DFT results

## tetragonal Cu2Te (cuprous telluride) [I41/amd, No. 141]
PBE results
average volume per atom: 21 Å3/atom

## trigonal Cd2AsCl [P3m1, No. 156], -3.6% isotropic strain within the (0001) plane
PBEsol+D3(BJ) results
average volume per atom: 27 Å3/atom

## Heusler Ni2MgIn
MACE-MPA-0 (machine-learned potential) results
average volume per atom: 15 Å3/atom

## orthorhombic ordered Ga0.75Al0.25P [Amm2, No. 38], at p = 4.5 GPa
SevenNet-l3i5 (machine-learned potential) results
average volume per atom: 20 Å3/atom

## rhombohedral Be-Ti compound Be3Ti [R-3m, No. 166], under uniaxial strain of +1.6% in the [11-20] direction
CHGNet 0.3.0 (machine-learned potential) results
average volume per atom: 10 Å3/atom

## monoclinic Cd6SSe5 [P2/m, No. 10]
PBE results
average volume per atom: 23 Å3/atom

## tetragonal potassium copper iron chloride K2CuFeCl6 [P4/mmm, No. 123]
PBE results
average volume per atom: 24 Å3/atom

## tetragonal TlLi3H8N4 [I-4, No. 82]
PBEsol results
average volume per atom: 10 Å3/atom

## cubic lead titanium tin oxide PbTi2SnO6 [Fm-3m, No. 225]
PBE+U results
average volume per atom: 13 Å3/atom

## rock-salt NaCl [Fm-3m]
r2SCAN results
average volume per atom: 22 Å3/atom
experiment: volume = 22.43 Å³/atom (298 K, diffraction)

## wurtzite ZnS [P63mc]
PBE results
average volume per atom: 20 Å3/atom
experiment: volume = 19.81 Å³/atom (diffraction)

## L12 TiCo3 [Pm-3m]
MEAM (force field) results
average volume per atom: 12 Å3/atom
experiment: volume = 11.38 Å³/atom (diffraction)

## CsSb4F13 [I-4]
PBEsol results
remark: doubtful
average volume per atom: 17 Å3/atom
experiment: CsSb4F13 (I4/m): volume = 17.51 Å³/atom (diffraction)

## monoclinic tantalum niobium nitride Ta5NbN3 [Cm, No. 8]
LDA results
average volume per atom: 13 Å3/atom

## tetragonal calcium tin zinc oxide CaSn2ZnO4 [P4mm, No. 99]
rVV10 results
average volume per atom: 16 Å3/atom

## PbSn2O3 [P4/nmm], +1.5% uniaxial strain along [001]
LDA results
average volume per atom: 18 Å3/atom

## inverse Heusler Fe2NiSi, at p = 10 GPa
PBEsol results
average volume per atom: 10 Å3/atom

## rhombohedral AlBP2 [R3m, No. 160]
PET-OMat-S (machine-learned potential) results
average volume per atom: 16 Å3/atom

## cubic Zn3P2 (zinc phosphide) [Pn-3m, No. 224], at p = 4 GPa
PBE results
average volume per atom: 18 Å3/atom
experiment: Zn3P2 (P42/nmc) at ambient pressure: volume = 18.59 Å³/atom (diffraction)

## CdZrO3 [R3c], -0.5% biaxial strain in the (10-10) plane
AM05 results
average volume per atom: 13 Å3/atom

## rock salt lead(II) selenide, -1% isotropic strain within the (111) plane
GFN1-xTB (tight binding) results
average volume per atom: 26 Å3/atom
experiment: unstrained PbSe (Fm-3m): volume = 28.67 Å³/atom (298 K, diffraction)

## SnSe2 [P42/mnm]
PBE+D3(BJ) results
average volume per atom: 28 Å3/atom
experiment: SnSe2 (P-3m1): volume = 25.64 Å³/atom (diffraction)

## AlN (aluminum nitride)
rSCAN results
average volume per atom: 10 Å3/atom
experiment: volume = 10.43 Å³/atom (diffraction)

## SnGe [C2/m]
PBE results
average volume per atom: 24 Å3/atom

## orthorhombic ordered Mg0.375Hg0.375Zn0.25Se [Cmm2, No. 35]
r2SCAN results
average volume per atom: 26 Å3/atom

## Ca3PSb [Pmm2], -1.5% biaxial strain in the (010) plane
PBEsol results
average volume per atom: 33 Å3/atom

## trigonal Ag-In compound AgIn [P3m1, No. 156], under uniaxial strain of +0.8% in the [0001] direction
PBEsol results
average volume per atom: 20 Å3/atom

## tetragonal lithium mercury iodide Li2HgI4 [I-4, No. 82]
revPBE+D3(BJ) results
average volume per atom: 35 Å3/atom

## monoclinic ordered PtNiGe0.25Si1.75 [Pm, No. 6], -1.2% isotropic strain within the (001) plane
PBE results
average volume per atom: 14 Å3/atom

## tetragonal LaFePS [P4/nmm, No. 129]
MACE-MPA-0 (machine-learned potential) results
average volume per atom: 18 Å3/atom

## rhombohedral Gd-Ir-Au compound Gd2Ir15Au2 [R-3m, No. 166]
PBE+U results
average volume per atom: 17 Å3/atom

## BaAl4 [I4/mmm], +1.5% uniaxial strain along [001]
r2SCAN results
average volume per atom: 24 Å3/atom